DFT results

α-molybdenum(VI) oxide [Pnma] / r2SCAN+rVV10 / cell volume per atom: 12 Å^3/atom [lab value: volume 12.69 Å³/atom (diffraction)]
K2PtI3Br [Amm2] / SCAN / cell volume per atom: 39 Å^3/atom
orthorhombic TaNbW2 [Pmmm], +3% biaxial strain in the (001) plane / PBEsol / cell volume per atom: 17 Å^3/atom
tetragonal Ni12AlSb3 [P4/mmm] / HSEsol / cell volume per atom: 12 Å^3/atom
orthorhombic Sr4In3Al [Pmm2] / MACE-MPA-0 (machine-learned potential) / cell volume per atom: 35 Å^3/atom
perovskite-type NdRh3B / PBEsol / cell volume per atom: 15 Å^3/atom [lab value: volume 14.92 Å³/atom (diffraction)]
MoSSe [P3m1] / rev-vdW-DF2 / cell volume per atom: 19 Å^3/atom
hexagonal scandium monotelluride [P6_3/mmc], +0.75% biaxial strain in the (10-10) plane / PBEsol / cell volume per atom: 24 Å^3/atom [lab value: unstrained ScTe (P63/mmc): volume 24.71 Å³/atom (293 K, diffraction)]